DFT results

ordered Cd₀.₅Zn₀.₅S (space group R3m), (11-20) surface, film thickness 7.9 Å; PBE+D3(BJ); calculated bandgap 2.06 eV
ZrSn₃Se₈, nanosheet; revPBE; E_vac − E_VBM 6.11 eV
NbSe₂ (space group P6₃/mmc), neutral interstitial hydrogen atom (Hᵢ), supercell of 24 atoms; DFT (LDA) (remark: doubtful); N(E) within ~0.4 eV of EF 0.581 states/eV per atom
MgCl₂ (space group Pmma), nanosheet, 3-layer stack; TPSS; EA 2.87 eV
K₂CdSe₂O₆ (space group R-3m), strontium at the potassium position (Sr_K), 25% Sr substitution; DFT-PBEsol; unit-cell parameter a 5.750 angstrom; unit cell dimension c 18.74 angstrom; mean distance between the dopant and its 9 nearest neighbours 2.865 angstrom; volumetric strain based on volume per atom 0.732 %
Si2CGe (space group R3m); RPBE (remark: doubtful: it includes the strain energy of another functional's geometry); E_f 0.43 eV per atom
ordered AlP₀.₇₅As₀.₂₅ (space group R3m); DFT-PBE; calculated direct band gap 2.254 eV
MoSSe (space group P-3m1); PBE+D3(BJ); unit-cell parameter a 3.213 angstrom; unit cell dimension c 12.42 angstrom
ilmenite-type KSbO₃; r²SCAN+D3(BJ); calculated bandgap 3.60 eV
ordered Cd₀.₂₅Mg₀.₇₅O (space group P-4m2), gallium at the magnesium position (Ga_Mg) (site 2 of 2), 1 out of 12; DFT (LDA) (remark: doubtful: it includes the strain energy of another functional's geometry); substitution energy 1.56 eV
MgCdSnSiO6 (space group R3), Au substituting for Mg, 1 in 4; DFT-r2SCAN; net spin magnetization integrated over the cell 1 Bohr magnetons; highest spin moment of any atom 0.461 Bohr magnetons
2H-SiC (space group P6₃mc), aluminum at the silicon position (Al_Si), -0.5% equibiaxial strain parallel to (0001), Al doping level 25%; DFT-PBEsol (remark: doubtful: the cells may be in different spin or electronic states, so their differences needn't come from the stated change); calculated largest gap near EF 1.375 eV [measured: undoped SiC (2H, P63mc): band gap 3.2 eV]
SnGeHf2O6, sheet; DFT-r2SCAN (remark: doubtful); EA 2.66 eV
MnCoAlIn (space group Imma); DFT-PBE; E_f 0.02 eV per atom
Ti₂N₂O (space group Cmc2₁), (110) surface, film thickness 15.4 Å; DFT-PBEsol; EA 2.59 eV
ordered Zn₀.₅Cd₀.₅Te (space group P-4m2), bismuth at the cadmium position (Bi_Cd), 25% Bi substitution; DFT-PBE (remark: doubtful); net spin magnetization integrated over the cell 0.372 Bohr magnetons; highest spin moment of any atom 0.079 Bohr magnetons
FeCoNi, (100)-oriented film, thickness ≈ 12 Å, indexed as {0001} in the underlying hexagonal cell; DFT-r2SCAN; N(E) within ~0.2 eV of EF 0.843 states/eV per atom; electron spin polarization in an energy window around EF -67.84 %; highest spin moment of any atom 2.676 Bohr magnetons
CoPtGeSi (space group P2₁), (100) surface, film thickness 8.9 Å; DFT-PBE; specific surface energy 0.59 J m⁻²
TiW (space group Cmmm), (010) surface, film thickness 6.8 Å; DFT-PBE; average distance from each atom to its closest neighbor 2.702 angstrom; vertical distance between the film's topmost and bottommost nuclei 4.602 angstrom; minimum interatomic distance 2.659 angstrom
Ca12N4AsP3 (space group Pm); DFT-PBE; E_f -1.06 eV per atom
pyrite-type PtP₂, (001) surface, film thickness 5.7 Å; DFT-PBEsol; specific surface energy 1.43 J m⁻²
antifluorite Mg₂Ge (space group Fm-3m), neutral interstitial boron atom (Bᵢ), in the magnesium-rich limit, using a cell of 24 atoms; DFT-r2SCAN (remark: doubtful: it includes the strain energy of another functional's geometry); energy of formation 3.41 eV
fluorite-type CoSi2 (space group Fm-3m), neutral Co-on-Si antisite, 24-atom cell, Si-rich; DFT (LDA); energy of formation 2.94 eV
ThTi₂O₆ (space group C2/c), manganese at the titanium position (Mn_Ti), 1 out of 8; DFT-PBEsol; net spin magnetization integrated over the cell 3 Bohr magnetons; highest spin moment of any atom 2.331 Bohr magnetons
MgNSe₃ (space group R-3), nanosheet, layer count 1; DFT (LDA); EA 5.62 eV
FeBr₃ (space group R-3), nanosheet, 2-layer stack; rev-vdW-DF2; magnetization M 1.25 μ_B/atom
ordered Hf₀.₅Zr₀.₅S₂ (space group C2/m), nanosheet, layer count 1; r²SCAN+D3(BJ); calculated bandgap 1.53 eV
Co (space group Fm-3m); EAM (force field); bulk modulus K 197 GPa [measured: bulk modulus 182 GPa (300 K)]
YSc2In2N5 (space group I4mm), (110) surface, 9.4 Å film; DFT-PBE; EA 3.45 eV
PtAuIn₄ (space group R-3m), neutral gold vacancy (V_Au), supercell of 24 atoms; DFT-PBEsol; N(E) within ~0.4 eV of EF 0.407 states/eV per atom
Cd₅S₂SeTe₂ (space group R3m), (11-20) surface, film thickness 6.5 Å; DFT-PBEsol; EA 4.02 eV
ordered In₀.₅Ga₀.₅As (space group P3m1), (11-20) surface, film thickness 8.4 Å; r²SCAN+D4; EA 3.92 eV